According to AM05, MnAu2 in I4/mmm (+3% equibiaxial strain in (001)) has a net spin moment of 1.3 Bohr magnetons per atom. In the lab, unstrained MnAu2 (I4/mmm) shows a saturation moment per atom of 1.16 μB (in a saturating field, field-induced ferromagnetic state, above 20 kOe).

According to PBEsol, SrAl2SnO6 in P4/mmm has a density of 5.753 g/cc, an average nearest-neighbour interatomic distance of 1.995 angstrom, an a of 3.741 angstrom, a c lattice constant of 7.350 angstrom and a mean distance d_avg of the 12 nearest atoms from the Sn site of 2.548 angstrom.

According to GLLB-SC, BaAg2ZrTe4 in Cmm2 (under an applied pressure of 4 GPa) has a hole effective mass m_h* harmonically averaged over directions of 0.480 m_e.

At the PET-MAD-S 1.6+D3(BJ) (machine-learned potential) level, ordered SnS0.5Se1.5 in P3m1 shows an arithmetic mean of the Voigt and Reuss shear moduli of 19.41 GPa, an isotropic Young's modulus in the Voigt–Reuss–Hill (VRH) scheme of 49.57 GPa, a C11 of 111.3 GPa, a C12 of 40.91 GPa, a C13 of 14.52 GPa and a C33 of 35.12 GPa.

According to SCAN, Hf4CN3 in Pm-3m has a ΔH_f of -1.8 eV/atom.

At the MACE-MPA-0 (machine-learned potential) level, WSiC2 in P3m1 shows an average volume per atom of 11 Å³ per atom.

According to PET-OMat-S (machine-learned potential), O3-type NaCrS2 in R-3m has a lowest optical-branch frequency at the BZ center (negative for an imaginary mode) of 133.7 cm⁻¹.

According to PW91, a 2D form of PdTa2S5Se (+1% uniaxial strain along the shortest lattice vector) has a mean density of states in a window of roughly ±0.2 eV centred on E_F of 0.160 states/eV per atom.

According to B3LYP, anatase-type zirconium(IV) oxide (-1% equibiaxial strain in (001)) has a theoretical minimum direct band gap of 6.231 eV. When unstrained ZrO2 (monoclinic, P21/c) is measured, the smallest direct gap is 5.3 eV (electron energy loss spectroscopy).

According to MACE-MPA-0 (machine-learned potential), ordered Cd0.5Hg0.5S in P-4m2 (-1.5% equibiaxial strain in (001)) has an average volume per atom of 26 Å³ per atom.

At the PBE level, V4Cu2C in Fd-3m shows a net spin moment of 0.0 Bohr magnetons per atom.

At the PBE level, LiInOTe in Pmm2 (-1.5% equibiaxial strain in (001)) shows an a of 3.701 angstrom, a b of 4.076 angstrom, a c lattice constant of 5.823 angstrom, a density of 5.015 g/cc, an average nearest-neighbour interatomic distance of 2.311 angstrom and a relative change in the (001) interplanar spacing of 2.663 %.

At the PBEsol level, ScYAl2O6 in P4/mmm shows an average volume per atom of 10 Å³ per atom.

At the r2SCAN level, ordered Si0.25Ge1.75Mo in Pm shows an average volume per atom of 16 Å³ per atom.

At the GLLB-SC level, thallium monochloride in Fm-3m (+2.25% uniaxial strain parallel to [001]) shows a theoretical minimum direct band gap of 4.713 eV. When unstrained TlCl (Pm-3m) is measured, the smallest direct gap is 3.42 eV.

At the SevenNet-0+D3(BJ) (machine-learned potential) level, Cd4SnSiO8 in F-43m shows an average volume per atom of 13 Å³ per atom.

According to PET-OMAD-S (machine-learned potential), VWSi4 in Cmmm (-0.5% uniaxial strain parallel to [100]) has an average volume per atom of 13 Å³ per atom.

At the PBE+SOC level, wurtzite beryllium telluride in P6_3mc (+0.75% uniaxial strain parallel to [11-20]) shows a theoretical electronic band gap of 2.5 eV. As measured, unstrained BeTe (zincblende, F-43m) has a band gap of 2.7 eV.

At the Stillinger-Weber (force field) level, Cd4SSeTe2 in P3m1 (+2% uniaxial strain along [0001]) shows an E_strained − E_unstrained of 2.766 meV/atom and a σ_uniaxial (tensile > 0) of 1.480 GPa.

According to PBE0@PBE, a 2D form of Zn2NCl (remark: doubtful) has an ionization potential of 5.4 eV.

According to LDA, rocksalt lithium chloride in Fm-3m has an average volume per atom of 15 Å³ per atom. As measured, LiCl (Fm-3m) has a volume of 17.00 Å³/atom (diffraction).

At the HSE06@PBE level, Ca3BN3 in P4/mmm (+1.5% uniaxial strain parallel to [100]) shows a theoretical electronic band gap of 1.6 eV.

At the LDA level, Mg2Cl3Br in P3m1 shows a bulk modulus B of 28 GPa.

According to r2SCAN, LiNbO3-type magnesium metasilicate has an a of 4.829 angstrom, a c lattice constant of 12.42 angstrom, a density of 3.987 g/cc and an average nearest-neighbour interatomic distance of 1.804 angstrom. Experiment gives MgSiO3 (enstatite, Pbca) a density of 3.194 g/cm³ (X-ray density).

At the PBE level, Hf2ZrN2 in R-3m (+1.2% equibiaxial strain in (10-10)) shows an average volume per atom of 14 Å³ per atom.

According to PBEsol, W3MoO12 in I4mm (-2.4% biaxial strain in the (001) plane) has a relative change in the (001) interplanar spacing of 2.732 %.

According to LDA, CSi3 in P3m1 has an average volume per atom of 14 Å³ per atom.

At the SevenNet-l3i5 (machine-learned potential) level, magnesium diselenite in C2/c shows a bulk modulus B of 38 GPa.

At the GFN1-xTB (tight binding) level, ordered Hf0.25Ti0.75O2 in C2/m (+1.2% equibiaxial strain in (001)) shows a theoretical minimum direct band gap of 1.370 eV.

According to PBE, mercury(II) sulfate in F-43m (under an applied pressure of 8 GPa) has an average volume per atom of 23 Å³ per atom. When HgSO4 (Pmn21) at ambient pressure is measured, the volume is 12.65 Å³/atom (diffraction).

At the PBE level, Ag3Co3Sn2 in R3m shows an average volume per atom of 16 Å³ per atom.

According to PBE, ScTaMnCo in P4mm has a net spin moment of 0.0 Bohr magnetons per atom.